DFT results

* PuGe2 (C2/c), +2.25% uniaxial strain along [001]: optB86b-vdW+SOC highest spin magnetic moment among all atomic sites 4.643 μB, largest magnitude of the atomic orbital moment μL 2.391 μB
* MoSbF6 (R-3), on the lattice of MoBiF6: mBJ magnetic moment 0.38 μB/atom
* cadmium(II) telluride (CdTe) (P42/mnm), +1.12% shear strain between [001] and [110]: r2SCAN meta-GGA hole effective mass mh* harmonically averaged over directions 0.298 mₑ, strain energy per atom 0.146 meV per atom, τ 0.116 GPa [experiment: unstrained CdTe (F-43m): hole mass = 0.72 m_e]
* HfV2N2 (Immm): r2SCAN meta-GGA K0 241 GPa
* Ca2RhZnO6 (C2/m), at 5 GPa: r2SCAN meta-GGA length of lattice vector a 9.313 Å, cell length b 5.377 Å, cell length c 5.484 Å, ρ 5.100 g cm⁻³, avg. NN distance rNN 1.998 Å, smallest first-neighbour distance of rhodium 1.914 Å
* Ga4Al2P3As3 (Pm), +2.4% uniaxial strain along [100]: GFN1-xTB (tight binding) strain energy per atom 3.493 meV per atom, uniaxial normal stress (compression negative) 2.103 GPa
* Sr3IrC3P2N (Pm): SCAN0 computed Eg^dir 1.582 eV
* PbTeWO6 (P3): DFT (PBEsol) C33 46.14 GPa, C44 29.37 GPa, Poisson's ratio νH in the Hill approximation 0.266, longitudinal acoustic velocity (polycrystalline average) 3.498 km/s, speed of sound (shear waves, polycrystal) 1.974 km/s, Debye characteristic temperature from elastic data 265.4 K
* Pt7Pd (Fm-3m), at 12 GPa: GW (G₀W₀@PBEsol) computed energy gap 0.00 eV
* VZn5Ag2 (I4/mmm), on the lattice of VAu5Ag2: HSE06 hybrid DFT computed energy gap 0.00 eV
* CuIrAl10 (Pmmm), +2.25% shear strain between [010] and [001]: v2-sregTM computed energy gap 0.00 eV
* magnesium telluride (MgTe) (P63/mmc), at 4 GPa: PET-MAD-S 1.6 (machine-learned potential) average volume per atom 29.0 Å³ per atom [experiment: MgTe (P63mc) at ambient pressure: volume = 32.42 Å³/atom (diffraction)]
* Sn2MgO3 (Pmn21): rev-vdW-DF2 formation enthalpy -1.71 eV atom⁻¹
* MnFe2PtNi2 (P4mm): MACE-MPA-0 (machine-learned potential) C44 118.4 GPa, Poisson's ratio νH in the Hill approximation 0.295, longitudinal acoustic velocity (polycrystalline average) 5.114 km/s, speed of sound (shear waves, polycrystal) 2.758 km/s, Debye characteristic temperature from elastic data 392.6 K
* AlCoF6 (R-3): r2SCAN meta-GGA near-EF spin polarization -100 %, highest spin magnetic moment among all atomic sites 3.260 μB
* La4Y3AlO12 (P-1): HSE06 hybrid DFT computed energy gap 5.92 eV